Computed values

Q: What does MEAM (force field) give for CoNi4Al5 (P4/mmm) (remark: without LO-TO splitting)?
A: The maximum zone-center phonon frequency (no LO-TO splitting) is 415 cm⁻¹.

Task: estimate the SevenNet-0 (machine-learned potential) result for InGa2N3 (Cmc21).
Answer: mean atomic volume 13 Å³ per atom

Task: estimate the RPBE result for a (100) film of VO2 (about 9 Å thick, with S for the outermost O).
Answer: density of states N(E) averaged over approximately E_F ± 0.2 eV 0.363 states/eV per atom, spin polarization near the Fermi level 89.95 % and largest single-site spin moment (m_max) 1.399 μ_B

Q: What does DFT-PBE give for a neutral Ge-on-Si antisite (Ge(Si)) (site 1 of 3) in SiGe (C2/m) (36-atom simulation cell, Si-rich chemical potentials)?
A: The ΔE_f is 0.0 eV.

Task: estimate the PET-OMAD-S (machine-learned potential) result for GaAlAs2 (Cm).
Answer: isotropic shear modulus μ (Hill approximation) 36.79 GPa, Young's modulus E in the Hill approximation 92.93 GPa, ν_H 0.263, aggregate compressional wave velocity V_P 5.052 km s⁻¹, isotropic aggregate V_S 2.865 km s⁻¹ and θ_D^el 334.3 K

Q: What does DFT-PBE give for antifluorite Li2Te(111) surface (Fm-3m) (3.7 Å thick film) (remark: doubtful: it includes the strain energy of another functional's geometry)?
A: The surface energy per unit area is 0.2 J m-2.

Q: What does DFT-PBEsol give for Na3Li3Cl4I2 (P2/m)?
A: The mean atomic volume is 22 Å³ per atom.

Q: What does DFT-PBEsol give for α-quartz GeO2 (P3_221) (remark: doubtful)?
A: The average nearest-neighbor distance is 1.752 Å and the average distance from Ge to its 4 nearest neighbors is 1.755 Å.

Q: What does HSE06@PBE give for a neutral Te monovacancy (V(Te)) (site 2 of 6) in BiSb3Te6 (Cm) (30-atom host supercell)?
A: The computed largest spacing between adjacent energy levels near the Fermi level is 0.452 eV and the computed E_LUMO − E_HOMO is 0.452 eV.
Experimentally, undoped BiSb3Te6 (alloy, R-3m) has a band gap of 0.17 eV (FTIR absorption edge).

Q: What does revPBE give for La4Hf3ZrO14 (R-3m) (remark: doubtful)?
A: The electron effective mass m* is 2.83 m₀.

Task: estimate the MS2 result for Pb5S4Se(11-20) surface (R-3m) (6.3 Å thick film).
Answer: work function φ 4.2 eV

Task: estimate the DFT-PBEsol result for Mn2CuSn(100) surface (Ama2) (4.3 Å thick film).
Answer: net magnetization 1.7 Bohr magnetons per atom

Task: estimate the SevenNet-l3i5 (machine-learned potential) result for Ti replacing Nb (Ti(Nb)) in TaNbC2 (P4/mmm) (substituted fraction x = 1/8).
Answer: substitution energy -1.1 eV

Task: estimate the DFT-PBE result for a (11-20) film of CaAl2Si2 (about 8 Å thick, with Li for the outermost Ca).
Answer: density of states N(E) averaged over approximately E_F ± 0.2 eV 0.422 states/eV per atom

Task: estimate the LDA (VWN) result for alpha-PtO2 (P-3m1).
Answer: direction-averaged hole mass m_h (harmonic mean) 2.364 m₀

Q: What does hybrid DFT (HSE06) give for Si2GeSn (R3m)?
A: The computed largest spacing between adjacent energy levels near the Fermi level is 0.625 eV and the computed E_LUMO − E_HOMO is 0.625 eV.

Task: estimate the PBE+D3(BJ) result for 2H-CuGaO2(11-20) surface (P6_3/mmc) (7.4 Å thick film).
Answer: computed energy band gap 0.6 eV
In the lab, bulk CuGaO2 (phase not stated) shows an optical gap of 3.6 eV (direct absorption edge, at F and L points).

Q: What does DFT-PBE give for AgInTe2(11-20) surface (R3m) (4.7 Å thick film)?
A: The surface energy per unit area is 0.1 J m-2.

Q: What does DFT-PBEsol give for Al replacing Si (Al(Si)) in Zr2Si (I4/mcm) (substituted fraction x = 1/8)?
A: The a is 6.567 Å, the unit-cell edge length c is 5.285 Å, the average of the 10 shortest interatomic distances from the doping site is 2.800 Å and the ΔV_atom/V_atom is 0.963 %.

Task: estimate the PBE+D3(BJ) result for CdPb3O4 (P4mm).
Answer: computed energy band gap 1.4 eV

Task: estimate the optB88-vdW result for Cs4Sn3PbI12 (Im-3m).
Answer: direction-averaged hole mass m_h (harmonic mean) 0.086 m₀

Task: estimate the PBE+rVV10L result for Mo(110) surface (Im-3m) (8.9 Å thick film).
Answer: work function φ 4.7 eV
As measured, it has a work function of 4.95 eV ((110) face).

Task: estimate the SevenNet-l3i5 (machine-learned potential) result for the (100) surface of ZrGa3 (I4/mmm) (7.8 Å film).
Answer: surface energy per unit area 1.2 J m-2

Q: What does DFT-PBEsol give for a sheet of CdH2O2?
A: The IP is 4.3 eV.

Task: estimate the DFT-PBE result for TlGaSe2 (I4/mcm).
Answer: computed energy band gap 0.4 eV
In the lab, TlGaSe2 (C2/c) shows a band gap of 1.93 eV.

Q: What does DFT-PBE give for Co2Cu(001) surface (P2/m) (12.3 Å thick film)?
A: The surface energy per unit area is 1.6 J m-2.

Q: What does DFT-PBEsol give for CsRbPt3S4 (Fmm2)?
A: The average high-frequency dielectric constant is 6.336 and the orientationally averaged refractive index in the long-wavelength limit is 2.517.

Q: What does PW91 give for a thin (001)-oriented layer of CuAuSn (about 13 Å thick, with lead in place of the outermost tin)?
A: The density of states N(E) averaged over approximately E_F ± 0.2 eV is 0.402 states/eV per atom.

Q: What does vdW-DF-C09 give for Zn replacing Au (Zn(Au)) (4-fold site) in beta-AuSe (C2/m) (substituted fraction x = 1/16)?
A: The density of states N(E) averaged over approximately E_F ± 0.4 eV is 0.232 states/eV per atom.

Task: estimate the r²SCAN+rVV10 result for TaNbW2S8 (Pmm2) (remark: doubtful).
Answer: density of states N(E) averaged over approximately E_F ± 0.4 eV 0.318 states/eV per atom

Q: What does DFT-PBEsol give for Si substituting for N (next to 1 Al and 3 Ga) in Ga4AlN3P2 (R3m) (11.1% Si)?
A: The a is 3.458 Å, the unit-cell edge length c is 43.46 Å, the average of the 4 shortest interatomic distances from the doping site is 2.301 Å and the ΔV_atom/V_atom is 4.539 %.

Task: estimate the EAM (force field) result for Fe2Co(010) surface (Fmmm) (7.9 Å thick film).
Answer: surface energy per unit area 1.7 J m-2